{"compound": "BaMn3Cr4O12", "space_group": "Im-3", "method": "PBE+U", "largest local magnetic moment (spin contribution) [μ_B]": 3.960}
{"compound": "orthorhombic MgNiF4", "space_group": "Cmmm, #65", "method": "HSE06 hybrid DFT", "largest local magnetic moment (spin contribution) [μ_B]": 1.796}
{"compound": "monoclinic AuFeO3", "space_group": "Cm, #8", "method": "PBE+U", "largest local magnetic moment (spin contribution) [μ_B]": 4.230}
{"compound": "monoclinic Na3V3RhO8", "space_group": "C2/m, #12", "method": "PBE+U", "largest local magnetic moment (spin contribution) [μ_B]": 1.840}
{"compound": "tetragonal NaFeBr4", "space_group": "P4/mmm, #123", "method": "r2SCAN meta-GGA", "largest local magnetic moment (spin contribution) [μ_B]": 3.774}
{"compound": "rhombohedral Cr3MnSi4", "space_group": "R3, #146", "method": "DFT (PBEsol)", "remark": "doubtful", "largest local magnetic moment (spin contribution) [μ_B]": 0.585}
{"compound": "orthorhombic BaFeSiO4", "space_group": "Pnma, #62", "method": "PBE+U", "largest local magnetic moment (spin contribution) [μ_B]": 3.740}
{"compound": "orthorhombic CuNiWO4", "space_group": "Cmcm, #63", "method": "r2SCAN meta-GGA", "largest local magnetic moment (spin contribution) [μ_B]": 1.630}
{"compound": "pyrochlore Nd2Ir2O7", "method": "DFT (PBE)", "largest local magnetic moment (spin contribution) [μ_B]": 2.811, "measured": "ordered moment = 2.4 μB (pyrochlore, powder, for Nd, neutron scattering)"}
{"compound": "MnIn2TiO6", "space_group": "P-6m2", "method": "revPBE", "largest local magnetic moment (spin contribution) [μ_B]": 3.530}
{"compound": "monoclinic LiCrS2", "space_group": "C2/m, #12", "system": "ε_biax = -0.8% in the (001) plane", "method": "HSE06 hybrid DFT", "largest local magnetic moment (spin contribution) [μ_B]": 2.965, "measured": "unstrained LiCrS2 (phase not stated): ordered moment = 2.26 μB (for Cr, 4.2 K)"}
{"compound": "monoclinic Cr2F5", "space_group": "C2/c, #15", "method": "revPBE", "largest local magnetic moment (spin contribution) [μ_B]": 3.723, "measured": "ordered moment = 2.66 μB (for Cr, 2 K, neutron powder diffraction)"}
{"compound": "rhombohedral Ni5BiO8", "space_group": "R-3m, #166", "method": "r2SCAN meta-GGA", "largest local magnetic moment (spin contribution) [μ_B]": 1.670}
{"compound": "trigonal Cr5ZnAs3", "space_group": "P-3c1, #165", "method": "DFT (PBE)", "largest local magnetic moment (spin contribution) [μ_B]": 2.340}
{"compound": "trigonal VNb3S4Se4", "space_group": "P-3m1, #164", "system": "ε_biax = +1% in the (0001) plane", "method": "PBE+D3(BJ)", "remark": "doubtful", "largest local magnetic moment (spin contribution) [μ_B]": 0.713}
{"compound": "rhombohedral K3Co2NiF9", "space_group": "R-3m, #166", "method": "PBE+U", "largest local magnetic moment (spin contribution) [μ_B]": 2.800}
{"compound": "Sr3CrFeO6", "space_group": "R-3c", "method": "PBE+U", "largest local magnetic moment (spin contribution) [μ_B]": 4.230}
{"compound": "monoclinic AgFe3F10", "space_group": "Cc, #9", "method": "r2SCAN meta-GGA", "largest local magnetic moment (spin contribution) [μ_B]": 4.210}
{"compound": "CdCoF4", "space_group": "Cmmm", "method": "HSE06 hybrid DFT", "largest local magnetic moment (spin contribution) [μ_B]": 2.783}
{"compound": "tetragonal La3FeAl2O9", "space_group": "P4/mmm, #123", "method": "PW91", "remark": "doubtful", "largest local magnetic moment (spin contribution) [μ_B]": 2.155}
{"compound": "orthorhombic CrSBr", "space_group": "Pmmn, #59", "system": "-1.6% uniaxial deformation along [001]", "method": "DFT-LDA", "largest local magnetic moment (spin contribution) [μ_B]": 2.670, "strain-induced change in total energy [meV per atom]": 0.404, "tension-positive uniaxial stress [GPa]": -0.398, "measured": "unstrained CrSBr (orthorhombic FeOCl-type, Pmmn): ordered moment = 3.09 μB (for Cr, 1.8 K, neutron powder diffraction)"}
{"compound": "rhombohedral SrNiV3O8", "space_group": "R-3m, #166", "method": "r2SCAN meta-GGA", "largest local magnetic moment (spin contribution) [μ_B]": 1.620}
{"compound": "monoclinic CdMnSe2", "space_group": "C2/m, #12", "system": "ε_biax = +1% in the (010) plane", "method": "PW91", "largest local magnetic moment (spin contribution) [μ_B]": 4.200}
{"compound": "spinel CoCr2O4", "method": "DFT (PBEsol)", "largest local magnetic moment (spin contribution) [μ_B]": 2.290}